Within PET-OMAD-S (machine-learned potential), SnPb2CGe2 [I-4m2] (remark: without LO-TO splitting) is found to have a top optical phonon of 402 cm-1. Within DFT (PBEsol), MnFe$_3$ [No. 221] (+1.5% equibiaxial strain in (001)) (remark: doubtful; without LO-TO splitting) is found to have a top optical phonon of 202 cm-1. silicon carbide (SiC) [No. 51] (at 2 GPa) was studied in RPBE, where its calculated band gap equals 0.00 eV. As measured, SiC (4H, P63mc) at ambient pressure has a band gap of 3.23 eV (indirect). Within DFT (PBEsol), MoSn$_2$ [No. 139] is found to have a volume of 19.1 Å³/atom. BaPbTi$_2$O$_6$ [No. 38] (+1.6% strain applied along the [001] axis) was studied in MACE-MPA-0 (machine-learned potential), where its volume equals 13.5 Å³/atom. B1 rubidium chloride (at 1.5 GPa) was studied in GW (G0W0 from LDA), where its calculated band gap equals 7.94 eV. In the lab, RbCl (Fm-3m) at ambient pressure shows a band gap of 8.5 eV. La3Mo2N3O4 [I-4m2] was studied in PET-OMAD-S (machine-learned potential), where its volume equals 13.5 Å³/atom. Within r2SCAN meta-GGA, Rb$_3$TaO$_8$ [No. 121] (+2.4% strain applied along the [100] axis) is found to have an energy relative to the unstrained cell of 1.846 meV/atom and a uniaxial stress, positive in tension of 1.571 GPa. Within vdW-DF-cx, Mo2WHfN4 [#10] is found to have a density of states within about 0.2 eV of the Fermi level of 0.443 states/eV per atom. Be$_3$MgO$_4$ [No. 6] was studied in DFT-LDA, where its energy of formation equals -2.94 eV/atom. Co$_2$PdNiP$_2$ [No. 189] was studied in SevenNet-l3i5 (machine-learned potential), where its volume equals 11.9 Å³/atom. A sheet of Re3S4Se2 was studied in WC (remark: doubtful), where its work function equals 4.10 eV. Within PET-OMat-S (machine-learned potential), LaZrGa$_2$Pb$_2$ [No. 38] is found to have an energy of formation of -0.32 eV/atom. Bi3GaBr3 [Pm-3m] was studied in DFT (PBE), where its energy of formation equals -0.23 eV/atom. WTeCrO9 [P3m1] was studied in LAK (remark: doubtful: the gap is so narrow that the bands may be crossed or inverted), where its calculated band gap equals 0.11 eV. Within PBEsol+D3, Sn2CO6 [C222] is found to have a calculated band gap of 1.63 eV. CrTaS$_4$ [No. 65] (+0.75% strain applied along the [010] axis) was studied in DFT (PBEsol), where its net moment equals 0.44 μB/atom. tetragonal bismuth oxybromide [No. 129] (+1.6% equibiaxial strain in (001)) was studied in HSE06@PBE, where its calculated band gap equals 2.92 eV. In experiments on unstrained BiOBr (P4/nmm), the band gap is 2.75 eV. Within SevenNet-0+D3(BJ) (machine-learned potential), GaAlAsSb [No. 25] (-3% equibiaxial strain in (001)) is found to have an energy relative to the unstrained cell of 9.904 meV/atom and a mean in-plane stress, positive in tension of -2.112 GPa. Within DFT-LDA, a sheet of HgSiS$_3$ (remark: doubtful) is found to have a work function of 5.14 eV. RuPdCo$_2$Ge$_4$ [No. 6] was studied in PET-OMat-S (machine-learned potential), where its energy of formation equals -0.24 eV/atom. Within MACE-MPA-0 (machine-learned potential), Pt$_4$PdNi$_3$Si$_8$ [No. 6] (-2.4% equibiaxial strain in (001)) is found to have a volume of 13.8 Å³/atom. Within DFT (PBEsol), Ru$_3$Ga$_4$ [No. 12] (-1% equibiaxial strain in (100)) is found to have a longest distance from Ga to its first shell of neighbours of 2.928 Å and a strain normal to the (100) plane of 1.438 %. In$_2$AlGaO$_6$ [No. 146] was studied in PBE+D3(BJ), where its calculated smallest direct gap equals 2.113 eV. Within r²SCAN+D3(BJ)-ATM, WMoSe$_4$ [No. 59] (-4.5% strain applied along the [001] axis) (remark: without LO-TO splitting) is found to have a top optical phonon of 349 cm-1. titanium orthosilicate (TiSiO$_4$) [No. 216] was studied in DFT (PBEsol), where its Poisson's ratio (Hill average) equals 0.397, its longitudinal speed of sound in a polycrystal equals 8.970 km/s, its transverse speed of sound in a polycrystal equals 3.707 km/s and its elastic Debye temperature equals 455.8 K. Within DFT (PBE), CSi$_9$ [No. 82] is found to have a transverse speed of sound in a polycrystal of 5.468 km/s and an elastic Debye temperature of 688.1 K. Within r2SCAN meta-GGA, β-tungsten disilicide (-2% equibiaxial strain in (11$\bar{2}$0)) is found to have a strain normal to the (11-20) plane of 1.056 %. ZnPbO$_2$ [No. 99] (+2% strain applied along the [100] axis) was studied in rev-vdW-DF2, where its volume equals 16.4 Å³/atom. HfPtSi [No. 216] was studied in DFT-LDA, where its volume equals 18.0 Å³/atom. When HfPtSi (Pnma) is measured, the volume is 15.91 Å³/atom (diffraction). Hg$_4$SnSe$_4$Te [No. 160] was studied in PET-OMat-S (machine-learned potential), where its energy of formation equals -0.11 eV/atom. Within RPBE, Re$_2$Zn [No. 139] is found to have a calculated band gap of 0.00 eV.